formula	symmetry	case	expt.	functional	remark	result
trigonal LaYTi2O6	P-3m1, trigonal	-	-	LDA	-	density 5.404 g/cm³; mean distance to the nearest neighbour 2.015 Å; lattice constant a 3.582 Å; lattice constant c 11.60 Å; mean distance from the Ti site to its 2 nearest neighbours 1.909 Å
rhombohedral dichromium tritelluride	R-3, rhombohedral	-	Cr2Te3 (P-31c): ordered moment = 2.78 μB (for Cr, the largest of three Cr sites, by neutron scattering, on a single crystal)	LDA	-	density of states within about 0.2 eV of the Fermi level 0.333 states/eV per atom; spin polarisation near the Fermi level 81.55 %; largest spin moment on one atom 3.452 μB
anatase-type SnO2	I41/amd	+1.2% biaxial strain in the (001) plane	unstrained SnO2 (P42/mnm): static permittivity = 9 (ceramic)	revPBE+D3(BJ)	-	static permittivity 10
tetragonal La2CoAlO6	P4/mmm, tetragonal	(100)-plane biaxial strain: +1%	-	GGA-PBE	doubtful: the k-mesh, or the interpolation on it, may be too coarse	spin polarisation near the Fermi level -35.02 %; largest spin moment on one atom 0.210 μB
fluorite-type cobalt disilicide	-	-	-	LDA	without LO-TO splitting	top optical phonon 349 cm⁻¹
cubic potassium metaniobate	-	-	KNbO3 (P4mm): volume = 12.98 Å³/atom (diffraction)	PET-OMat-S (machine-learned potential)	-	volume 13 Å³ per atom
delta′-NbN	P63/mmc	-	-	optB88-vdW	-	density of states within about 0.2 eV of the Fermi level 0.324 states/eV per atom; mean Fermi velocity 3.997 10⁵ m/s
rhombohedral AuSbTeSe	R3m, rhombohedral	-	-	WC	-	computed band gap 0.0 eV
orthorhombic InGaAsSb	Pmm2, orthorhombic	(001)-plane biaxial strain: +1.5%	-	LAK	-	volume 31 Å³ per atom
cubic CaRh2	Fd-3m, cubic	-	a = 7.533 Å (powder)	GGA-PBE	-	lattice constant a 7.563 Å; density 7.550 g/cm³; mean distance to the nearest neighbour 2.828 Å; shortest distance from Rh to its first shell of neighbours 2.674 Å; longest distance from Rh to its first shell of neighbours 2.674 Å
Al3As2Sb	Imm2	-	-	r²SCAN+rVV10	-	computed band gap 1.3 eV
orthorhombic Ni3Au2Cd3	Pmmm, orthorhombic	[100], [001] shear strain component = +3.38%	-	SevenNet-l3i5 (machine-learned potential)	-	energy relative to the unstrained cell 2.263 meV/atom; shear stress 1.324 GPa
Fe2SnSi	P-6m2	at 3 GPa	-	GGA-PBE	-	volume 15 Å³ per atom
monoclinic Pb2SnTiO6	Pm, monoclinic	-	-	GGA-PBE	-	computed smallest direct gap 1.869 eV
tetragonal tungsten(VI) sulfide	P4/nmm, tetragonal	-	-	LDA	-	volume 27 Å³ per atom
hexagonal ordered NiSe0.5Te0.5	P-6m2, hexagonal	-	-	GGA-PBEsol	doubtful	density 8.275 g/cm³
LiNb2O5	Cmmm	-	-	MACE-MPA-0 (machine-learned potential)	without LO-TO splitting	top optical phonon 590 cm⁻¹
Ta10Ge3Si3	Fmm2	-1% uniaxial strain along [100]	-	PET-OMat-S (machine-learned potential)	-	energy relative to the unstrained cell 1.625 meV/atom; uniaxial stress, positive in tension -3.163 GPa
half-Heusler titanium cobalt antimonide	-	P = 4 GPa	-	LDA+U+SOC	-	lowest optical phonon at the zone centre (negative if imaginary) 255.1 cm⁻¹
monoclinic AgZn2GaO4	P2/m, monoclinic	-	-	GGA-PBEsol	-	hole mass (harmonic mean over directions) 0.594 m_e
YBiAl2O6	I-42m	-	-	MACE-MPA-0+D3(BJ) (machine-learned potential)	-	lowest optical phonon at the zone centre (negative if imaginary) -150.8 cm⁻¹
MgZnO2	Cm	-1% uniaxial strain along [100]	-	rigid-ion Morse (force field)	-	energy relative to the unstrained cell 0.297 meV/atom; uniaxial stress, positive in tension -0.810 GPa
cubic MgZnAl4Te8	F-43m, cubic	-	-	MACE-MPA-0 (machine-learned potential)	-	longitudinal speed of sound in a polycrystal 3.755 km/s; transverse speed of sound in a polycrystal 1.859 km/s; elastic Debye temperature 202.7 K
monoclinic Hf6C5	C2/m, monoclinic	-	-	WC	-	density of states within about 0.4 eV of the Fermi level 0.229 states/eV per atom
orthorhombic TiV2NbO8	Cmm2, orthorhombic	[001], [100] shear strain component = +2.25%	-	GGA-PBEsol	-	density of states within about 0.4 eV of the Fermi level 0.383 states/eV per atom; spin polarisation near the Fermi level 82.57 %; largest spin moment on one atom 1.376 μB; energy relative to the unstrained cell 1.785 meV/atom; shear stress 2.436 GPa
ZrNi4As2	P42/mnm	+2% biaxial strain in the (001) plane, other dimensions held	-	LDA	-	density of states within about 0.4 eV of the Fermi level 0.775 states/eV per atom
monoclinic ordered CdS0.5Se0.5	Cm, monoclinic	Cm ordering, 44% unlike pairs	-	GGA-PBEsol	-	energy of formation -0.6 eV per atom
tetragonal hafnium(IV) oxide	-	-3.6% biaxial strain parallel to (001), zero out-of-plane strain	unstrained HfO2 (phase not stated): band gap = 5.93 eV	HSE06@PBE	-	computed band gap 6.2 eV
monoclinic PbSi5N8	Pm, monoclinic	-	-	GFN1-xTB (tight binding)	-	lowest optical phonon at the zone centre (negative if imaginary) 70.31 cm⁻¹
KMgSb	P4/nmm	-3% biaxial strain in the (001) plane	-	PW91	doubtful: the result may have an error that comes from the set-up or the analysis	mean electron mass 0.32 electron masses
zinc-blende gallium monophosphide	-	-	smallest direct gap = 2.9 eV (0 K)	GGA-PBEsol	-	computed smallest direct gap 1.810 eV
β-bismuth(I) iodide	-	(100)-plane biaxial strain: +0.5%	unstrained BiI (C2/m): volume = 39.78 Å³/atom (diffraction)	optB88-vdW	-	volume 42 Å³ per atom